DFT results

HfVTi2O8 (Pmm2)
functional: r²SCAN+D3(BJ)
remark: doubtful: it includes the strain energy of another functional's geometry
E_form: -3.13 eV/atom

BaSr2TiWO8 (R3m, rhombohedral)
functional: DFT (PBE)
remark: doubtful: it includes the strain energy of another functional's geometry
E_form: -2.83 eV/atom

NbW2MoS8 (P-6m2, hexagonal)
functional: MS2
remark: doubtful: it includes the strain energy of another functional's geometry
E_form: -0.89 eV/atom

ordered Ge0.75Si0.25 (P-4m2, tetragonal)
functional: r²SCAN+D3(BJ)
remark: doubtful: it includes the strain energy of another functional's geometry
E_form: 0.01 eV/atom

Li3Ni4SbO8 (C2/m)
functional: PBE+U
E_form: -1.72 eV/atom

ordered Hg0.5Zn0.5Te (P3m1, trigonal)
functional: PET-OMat-S+D3(BJ) (machine-learned potential)
E_form: -0.21 eV/atom

magnesium titanium trioxide (P4mm, tetragonal)
functional: SCAN
E_form: -3.06 eV/atom
expt.: MgTiO3 (R-3): formation enthalpy -1570 kJ/mol, or -3.26 eV/atom (298 K, Kubaschewski's thermochemical tables)

Pb2SrHfO6 (Fm-3m)
functional: DFT (PBE)
remark: doubtful: it includes the strain energy of another functional's geometry
E_form: -1.62 eV/atom

ordered CoGe0.25Si0.75 (P21, monoclinic)
functional: WC
remark: doubtful: it includes the strain energy of another functional's geometry
E_form: -0.50 eV/atom

ordered Ta0.5Nb0.5Cr2 (F-43m, cubic)
functional: DFT-LDA
remark: doubtful: it includes the strain energy of another functional's geometry
E_form: -0.06 eV/atom

Ni2AlAs (Pmn21)
functional: DFT-LDA
E_form: -0.47 eV/atom

Au2Sb (P4/nmm, tetragonal)
functional: r2SCAN meta-GGA
remark: doubtful: it includes the strain energy of another functional's geometry
E_form: 0.07 eV/atom

Sr2ZrRuO6 (Pmna)
functional: DFT (PBE)
E_form: -2.50 eV/atom

HgP2 (P21/c, monoclinic)
functional: rev-vdW-DF2
remark: doubtful: it includes the strain energy of another functional's geometry
E_form: 0.09 eV/atom

SrCu2As2 (P-3m1, trigonal)
functional: r2SCAN meta-GGA
E_form: -0.51 eV/atom

Ti4Pt3CoSi8 (Pm, monoclinic)
functional: DFT (PBE)
E_form: -0.49 eV/atom

ordered MoS0.75Se1.25 (P3m1, trigonal)
functional: PBE+D3(BJ)
E_form: -0.80 eV/atom

Ba2GdRuO6 (C2/m, monoclinic)
functional: PBE+U
E_form: -2.86 eV/atom

Al6N5P (P3m1, trigonal)
functional: PET-OMat-S (machine-learned potential)
E_form: -1.17 eV/atom

Ga3InO6 (Cm)
functional: r2SCAN meta-GGA
remark: doubtful: it includes the strain energy of another functional's geometry
E_form: -1.95 eV/atom

NbSi2C3 (P3m1)
functional: DFT (PBEsol)
E_form: 0.02 eV/atom

boron monophosphide (P-6m2, hexagonal)
functional: WC
E_form: 0.81 eV/atom
expt.: BP (cubic, F-43m): formation enthalpy -27.6 kcal/mol (298 K)

YScGaN3 (C2/m)
functional: PET-MAD-S 1.6 (machine-learned potential)
E_form: -1.39 eV/atom

TaNbO4 (Cmmm)
functional: DFT-LDA
remark: doubtful: it includes the strain energy of another functional's geometry
E_form: -2.94 eV/atom